Calculated properties

We ran HSE06 hybrid DFT on MnRhCoGe (F-43m) (+2% uniaxial strain along [111], other dimensions held) and found that its net magnetization is 1.30 μB/atom. As measured, MnRhCoGe (LiMgPdSn-type (Y-type) cubic Heusler, F-43m) has a saturation moment per atom of 1.225 μB (5 K, vibrating sample magnetometry up to 50 kOe).
We ran AM05+U on FeZnPb$_2$O$_6$ (R3) and found that its net magnetization is 0.43 μB/atom.
We ran HSE06 hybrid DFT on Mg2Y2MnS6 (C2/m) (on the lattice of Mg2Sc2MnS6) and found that its net magnetization is 0.45 μB/atom.
We ran WC on ZrMnZn$_3$Hg (R3m) (+2.4% uniaxial strain parallel to [0001]) and found that its net magnetization is 0.21 μB/atom.
When FeCo$_3$Cd$_4$ (P4/mmm) is calculated with OFR2, the net magnetization is 0.85 μB/atom.
When TiCr$_2$S$_6$ (C2/m) (+0.75% uniaxial strain parallel to [010]) is calculated with TASK, the net magnetization is 0.48 μB/atom.
We ran BEEF-vdW on FeCoPd4Ni5 (Cm) (-3% biaxial strain in the (001) plane) and found that its net magnetization is 0.82 μB/atom.
We ran vdW-DF on CrCu$_4$Rh$_2$Pd (P-4m2) and found that its net magnetization is 0.23 μB/atom.
We ran DFT (PBEsol) on ZrMn$_6$AlIn$_3$Sn$_2$ (P-6m2) (alternating spin-up and spin-down (10-11) planes) and found that its net magnetization is 0.00 μB/atom.
When URh₂Ge₂ (I4/mmm, No. 139) is calculated with OFR2, the net magnetization is 0.00 μB/atom.
When VF3 (Pm-3m) (spins up-up-down-down) is calculated with DFT-LDA, the net magnetization is 0.00 μB/atom.
We ran rev-vdW-DF2 on Zr$_2$VS$_2$Se$_4$ (P3m1) and found that its net magnetization is 0.12 μB/atom.
We ran r2SCAN-L on LiCoFeO$_3$ (C2) and found that its net magnetization is 0.17 μB/atom.
When W$_2$VTaS$_8$ (Imm2) is calculated with r2SCAN meta-GGA, the net magnetization is 0.16 μB/atom.
When LaNi$_9$Si$_2$ (I4$_1$/amd) is calculated with DFT (PBE), the net magnetization is 0.00 μB/atom.
When Mn$_2$Fe$_2$Pd$_3$ (Imm2) (shear strain of +2.25% between the [100] and [010] directions) is calculated with DFT (PBEsol) (remark: doubtful), the net magnetization is 0.13 μB/atom.
When C4H12Br4CuN2 (C2/c) (at 6 GPa) is calculated with HISS, the net magnetization is 0.04 μB/atom.
When La$_2$CrCo$_3$P$_4$ (P-4m2) is calculated with rMGGAC (remark: doubtful), the net magnetization is 0.26 μB/atom.
We ran SCAN on KCdCrBr6 (P312) (-0.5% biaxial strain in the (0001) plane) and found that its net magnetization is 0.33 μB/atom.
When BaMnSb$_2$O$_8$ (C2/m) (collinear up-up-down state) is calculated with DFT (PBEsol), the net magnetization is 0.08 μB/atom.
We ran r2SCAN+rVV10 on Mn$_2$Co$_4$AlGe (P4/mmm) and found that its net magnetization is 1.14 μB/atom.
When YFeO$_3$ (Imma) is calculated with HSE06 hybrid DFT, the net magnetization is 1.00 μB/atom.
When KGdSeS (P2/m) is calculated with r2SCAN meta-GGA, the net magnetization is 1.75 μB/atom.
When NiCr$_2$SnO$_6$ (R3) (-0.75% (11-20) biaxial strain) is calculated with DFT (PBEsol), the net magnetization is 0.40 μB/atom.
When Sb$_4$MnSe$_8$ (R-3m) (keeping the Ti$_4$MnSe$_8$ lattice) is calculated with HSE06 hybrid DFT, the net magnetization is 0.38 μB/atom.
We ran HSE06 hybrid DFT on VSnS$_3$Se (Ima2) (remark: doubtful: the run may have ended in a false, metastable or unconverged electronic or spin state) and found that its net magnetization is 0.21 μB/atom.
When TlMnF6 (R-3) is calculated with TASK, the net magnetization is 0.50 μB/atom.
We ran PBEsol+U on MnZnSc$_4$Se$_8$ (F-43m) and found that its net magnetization is 0.36 μB/atom.
We ran rMS-RPBEl on FeBi$_3$O$_7$ (C222$_1$) (remark: not the ground state) and found that its net magnetization is 0.27 μB/atom.
We ran HSE06 hybrid DFT on NaMnO$_2$ (P-1) and found that its net magnetization is 0.00 μB/atom.
When Mg2CoAs2O8 (P-1) is calculated with MN12-SX, the net magnetization is 0.23 μB/atom.
When UBiTe (P4/nmm) (+3% (001) biaxial strain) is calculated with HISS, the net magnetization is 0.99 μB/atom. Experiment gives unstrained UBiTe (P4/nmm) a saturation moment per atom of 0.7333 μB (single crystal, along c, 2 K, VSM magnetisation against field).